When NiZnN2Cl2 in Amm2 (at a pressure of 4 GPa) is calculated with rev-vdW-DF2, the a is 3.398 angstrom, the b lattice parameter is 3.240 angstrom, the c is 15.41 angstrom, the density ρ is 4.365 g/cc, the mean nearest-neighbour (NN) spacing is 1.975 angstrom and the shortest Cl–neighbor distance in the first coordination shell is 1.962 angstrom. We ran PBE on FePtNi3 in I4mm (-1% biaxial strain in the (001) plane) and found that its a is 2.593 angstrom, its c is 17.98 angstrom, its density ρ is 11.73 g/cc, its mean nearest-neighbour (NN) spacing is 2.525 angstrom, its shortest Fe–neighbor distance in the first coordination shell is 2.510 angstrom and its first-shell Fe bond distance (max.) is 2.593 angstrom. When Pd7Se2 in P21/c is calculated with PBEsol, the a is 5.530 angstrom, the b lattice parameter is 5.345 angstrom, the c is 9.355 angstrom, the density ρ is 10.87 g/cc, the mean nearest-neighbour (NN) spacing is 2.456 angstrom and the interaxial angle β in the conventional cell is 93.68 degrees. As measured, it has a = 5.495, b = 5.37, c = 9.441 Å (diffraction, on the paper's own axes). We ran r2SCAN on GeTiO4 in P312 (+0.5% biaxial strain in the (0001) plane) and found that its a is 5.602 angstrom, its c is 9.404 angstrom, its density ρ is 2.398 g/cc, its mean nearest-neighbour (NN) spacing is 1.752 angstrom, its shortest Ge–neighbor distance in the first coordination shell is 1.721 angstrom and its first-shell Ge bond distance (max.) is 1.740 angstrom. We ran PBE on Rb2NiTe2 in Immm ([010] axis strained uniaxially by -1%) and found that its a is 3.916 angstrom, its b lattice parameter is 8.100 angstrom, its c is 10.94 angstrom, its density ρ is 4.640 g/cc, its mean nearest-neighbour (NN) spacing is 3.015 angstrom and its shortest Rb–neighbor distance in the first coordination shell is 3.694 angstrom. When SrAgOF in P4/nmm (at a pressure of 8 GPa) is calculated with PBE, the a is 3.726 angstrom, the c is 8.425 angstrom, the density ρ is 6.543 g/cc, the mean nearest-neighbour (NN) spacing is 2.442 angstrom, the shortest F–neighbor distance in the first coordination shell is 2.395 angstrom and the first-shell F bond distance (max.) is 2.635 angstrom. When GeSi2O6 in C222 is calculated with PBE, the a is 5.197 angstrom, the b lattice parameter is 9.141 angstrom, the c is 5.725 angstrom, the density ρ is 2.745 g/cc and the mean nearest-neighbour (NN) spacing is 1.648 angstrom. We ran PBEsol on In2GaAlN4 in P3m1 (+1.2% uniaxial strain along [0001]) and found that its a is 3.323 angstrom, its c is 11.07 angstrom, its density ρ is 5.997 g/cc, its mean nearest-neighbour (NN) spacing is 1.996 angstrom, its shortest N–neighbor distance in the first coordination shell is 1.897 angstrom and its first-shell N bond distance (max.) is 2.197 angstrom.